DFT results

LDA predicts that the (101) tetragonal CuAl5 surface (P4/mmm) (d_slab = 10.9 Å) has a work function φ of 4.23 eV.

GGA-PBEsol gives trigonal KCrS2 (P-3m1) a volume per atom of 19.8 A^3/atom. Experimentally, KCrS2 (R-3m) has a volume of 19.99 Å³/atom (diffraction).

AM05 gives lead at the germanium position (next to 6 Pd and 3 Ti) in hexagonal TiPdGe (P-62m) (with 11.1% lead) (remark: doubtful: the average over energy may be far from the value at the Fermi level itself, and can even change the other way) a DOS near E_F (about ±0.4 eV) of 0.659 states/eV per atom.

GGA-PBEsol predicts that bromine at the tellurium position in rhombohedral LaYBiTe (R3m) (1 out of 7) has a ΔE_sub of 0.50 eV.

GGA-PBEsol predicts that a (001)-oriented film of EuVO4 (with a thickness of about 11 Å) has a net magnetization of 1.00 Bohr magnetons per atom.

r2SCAN+D4 predicts that trigonal BiSb2Te3 (P-3m1) has a calculated energy separation between the highest filled and lowest empty states of 0.038 eV.

HSE predicts that the (11-20) rhombohedral Pb5STe4 surface (R-3m) (d_slab = 9.0 Å) has an ionization energy of 5.05 eV.

GGA-PBEsol gives the (001) surface of ScAgTe2 (P-421m) (18.2 Å film) an electron affinity of 4.23 eV.

r²SCAN gives a neutral Cu-on-Ti antisite (14-fold site) in Ti2Ni2Cu2InAl (P-4m2) (32-atom cell, from the pure elements) an E_f of 1.42 eV.

HISS+SOC gives orthorhombic Sc3Se (Cmcm) a DOS near E_F (about ±0.4 eV) of 0.649 states/eV per atom.

GGA-PBEsol predicts that the (100) tetragonal Ir3Co surface (I4/mmm) (d_slab = 3.7 Å) has a DOS near E_F (about ±0.2 eV) of 1.752 states/eV per atom, an electron spin polarization in an energy window around E_F of -16.60 % and a maximum local spin moment of 1.498 μB.

HSE predicts that the (110) surface of Co4Zn (I4/m) (7.8 Å film) (remark: doubtful: the run may have ended in a false, metastable or unconverged electronic or spin state) has a net magnetization of 1.54 Bohr magnetons per atom.

rVV10 predicts that the neutral tantalum vacancy (site 3 of 3) in rhombohedral Ta3MoS7Se (R3m) (36-atom supercell) has a DOS near E_F (about ±0.4 eV) of 0.537 states/eV per atom.

r²SCAN predicts that Mg2Pb2Se3Te (P1) (remark: doubtful) has an electron effective mass of 0.30 mₑ.

r²SCAN predicts that the neutral antimony vacancy (site 1 of 2) in tetragonal Ca8Sb5P (I-4) (vs. pure elements, 28 atoms/cell) has an E_f of 0.44 eV.

PET-OMat-S+D3(BJ) (machine-learned potential) predicts that a neutral aluminum-on-indium antisite (site 2 of 2) in triclinic InAl2As3 (P1) (vs. pure elements, 24 atoms/cell) has an E_f of -0.56 eV.